Calculated properties

- CuAg2NbS3Te in Cc: PET-MAD-S 1.6 (machine-learned potential) Voigt–Reuss–Hill shear modulus 11.97 GPa, E_VRH 31.01 GPa, highest phonon frequency at q = 0 for the cell used in the calculation 410.8 1/cm, total energy with respect to the Cm configuration with 67% unlike-atom pairs 13.10 meV atom⁻¹, Poisson's ratio νH in the Hill approximation 0.295, polycrystalline P-wave velocity 2.960 km/s
- wurtzite ZnSe in P63mc, -2.25% [1-100] uniaxial strain: MGGAC harmonic average of the effective mass of holes over crystal directions 0.452 mₑ; vs expt.: unstrained ZnSe (zincblende, F-43m): hole mass 0.6 m_e (300 K)
- BaLaNO in R3m, (0001)-plane biaxial strain: -1.6%: MACE-MPA-0 (machine-learned potential) volume 20 Å3/atom
- delta′-Ti2N, +1.2% [001] uniaxial strain: WC volume 13 Å3/atom; vs expt.: unstrained Ti2N (I41/amd): volume 12.58 Å³/atom (diffraction)
- PbMoF6 in P312: DFT-HSE06 net magnetization 0.2 Bohr magnetons per atom
- CO2 in P42/mnm, 0.5 GPa: rVV10 lowest zone-center optical phonon frequency (negative if imaginary) 109.8 1/cm
- NbAg2 in Immm, at the lattice parameters of NbPt2: DFT-PBEsol bulk modulus 224 GPa
- Ta2Re in I4/mmm: DFT-PBEsol θD from elastic constants 349.4 K
- PbGeTeO6 in P-6c2: DFT-r2SCAN harmonic average of the effective mass of holes over crystal directions 0.719 mₑ
- ScAlBr6 in Fm-3m, at the lattice parameters of ScGaBr6: DFT (LDA) calculated lowest direct bandgap 1.237 eV
- Rb3CoH6 in Fm-3m, (111)-plane biaxial strain: +2.4%: DFT-r2SCAN optical absorption threshold at 10 per micron 4.329 eV, power reflection coefficient at 589 nm 10.01 %, RI at 589 nm 1.925, absorption index k at 589 nm 0.000, RI at 193 nm 1.353, absorption index k at 193 nm 0.807
- Hg2Mg4S3Se3 in P3m1: MACE-MPA-0+D3(BJ) (machine-learned potential) (remark: without LO-TO splitting) top zone-centre optical mode 370 1/cm